Simulation summary

r2SCAN+rVV10 shifted to the HSE06 gap gives C<sub>22</sub>H<sub>24</sub>Cd<sub>2</sub>N<sub>10</sub>O<sub>12</sub>S<sub>2</sub> in P-1, No. 2 a refractive index at 589 nm (at 43° from c) of 1.66, a refractive index at 589 nm (at 20° from a) of 1.77 and a refractive index at 589 nm (at 44° from b) of 1.81.
r²SCAN predicts that Ba2 Cu2 F12 Ga1 in P-1, No. 2 has an electrons per atom (filled shells, Ga 4p) of 0.5, a band centre from the valence band top (filled shells, Ga 4p) of -5.18 eV, an electrons per atom (filled shells, F 2p) of 5.7 and a band centre from the valence band top (filled shells, F 2p) of -3.61 eV.
r²SCAN predicts that Al1 La1 O3 in I4/mcm, No. 140 has a field gradient Vzz (La) of -4.43 ×10²¹ V/m², a field gradient's asymmetry (La) of 0.00, a quadrupole coupling size (La) of 22.1 MHz, a highest NQR line (La) of 4.73 MHz and a field gradient Vzz (Al) of 0.00 ×10²¹ V/m². When Al1 La1 O3 (R-3c) is measured, the quadrupole coupling is 7.1 MHz (for La, give or take 0.4, for ¹³⁹La, by nuclear magnetic resonance, on a powder).
r²SCAN predicts that In3 Pt5 in Cmmm, No. 65 has a mean Bader charge (Pt) of -0.59 e and a mean Bader charge (In) of 0.99 e.
r²SCAN predicts that Ca1 Hf3 N4 in P6<sub>3</sub>/mmc, No. 194 has a states at Fermi level with spin-orbit coupling of 0.19 per eV per atom and a cohesive energy with spin-orbit coupling of 6.76 eV/atom.
r2SCAN+rVV10 gives Cs2NaAsCl6 in Fm-3m a band centre from the valence band top (filled shells, Cl 3p) of -1.83 eV.
r2SCAN+rVV10 gives Bi1 La3 Te2 in P-3m1, No. 164 a mean Bader charge (La) of 1.52 e, a mean Bader charge (Bi) of -1.62 e and a mean Bader charge (Te) of -1.47 e.
r²SCAN predicts that In5 Pd1 Sc6 in Cmmm, No. 65 has a Curie Weiss temperature of 108 K.